## ThNF (R-3m)
DD-r²SCANH with spin-orbit coupling results
calculated band gap: 3.88 eV
expt.: band gap 3.0 eV (approximate experimental value)

## In<sub>3</sub>O<sub>4</sub> (Fd-3m)
HSE06 hybrid DFT results
calculated band gap: 0.00 eV

## Mn16PtCr7O32 (P-1)
HSE06 hybrid DFT results
calculated band gap: 2.27 eV

## cubic SrSnO<sub>3</sub>
r²SCAN+rVV10 results
calculated band gap: 2.25 eV
expt.: SrSnO3 (Pnma): band gap 3.93 eV

## W<sub>15</sub>Ru<sub>48</sub>Ir (Fmm2)
r2SCAN meta-GGA results
calculated band gap: 0.00 eV

## ordered Hf<sub>0.25</sub>Zr<sub>0.75</sub>O<sub>2</sub> (I-42m)
QSGW results
calculated band gap: 7.42 eV

## SrBrCl (F-43m)
HSE06 hybrid DFT results
calculated band gap: 5.93 eV

## Bi<sub>11</sub>SbF<sub>36</sub> (C2), NSP calculation
r²SCAN0 results
calculated band gap: 7.18 eV

## Ba2Ti3Nb4O18 (P21/c)
HSE06 hybrid DFT results
calculated band gap: 4.39 eV

## Bi<sub>3</sub>GaS<sub>6</sub> (Cmc2<sub>1</sub>)
HSE06 with spin-orbit coupling results
calculated band gap: 1.52 eV

## theta-Al<sub>2</sub>O<sub>3</sub>
DFT (PBEsol) results
calculated band gap: 4.54 eV
expt.: band gap 7.4 eV (θ)

## ordered AgCd<sub>0.5</sub>Zn<sub>0.5</sub> (P4/mmm)
r2SCAN meta-GGA results
calculated band gap: 0.00 eV

## ordered Sr<sub>2.5</sub>Ca<sub>0.5</sub>AlO<sub>4</sub>F (Fmm2)
HSE06 hybrid DFT results
calculated band gap: 6.00 eV

## In31AsTe32S16 (Cm)
HSEsol results
calculated band gap: 1.38 eV

## MgRh<sub>7</sub> (Fm-3m)
r2SCAN meta-GGA results
calculated band gap: 0.00 eV

## Ca<sub>2</sub>Ti<sub>3</sub>O<sub>8</sub> (C2/m)
DD-RSH-CAM results
calculated band gap: 5.85 eV

## AgAl<sub>15</sub>Bi<sub>8</sub>As<sub>8</sub> (C2)
HSE06 hybrid DFT results
calculated band gap: 0.00 eV

## Pd<sub>2</sub>S<sub>3</sub> (Pmmn)
r²SCAN+rVV10 results
calculated band gap: 0.24 eV

## PtGaO4 (Cmmm)
HSE06 hybrid DFT results
calculated band gap: 0.00 eV

## Bi4Te3S3 (R3m)
HSE06 hybrid DFT results
calculated band gap: 0.66 eV
expt.: Bi2Te1.5S1.5 (alloy, R-3m): band gap 0.2 eV (ARPES at 10-80 K)

## Cs4VCl6 (R-3c)
HSE06 hybrid DFT results
calculated band gap: 3.86 eV

## Ca<sub>3</sub>Ni<sub>2</sub>O<sub>7</sub> (Cmc2<sub>1</sub>)
r2SCAN meta-GGA results
calculated band gap: 0.10 eV

## C2O (Cmcm)
HSE06 hybrid DFT results
calculated band gap: 3.03 eV

## SrCaYBiO6 (P-1)
HSEsol results
calculated band gap: 4.12 eV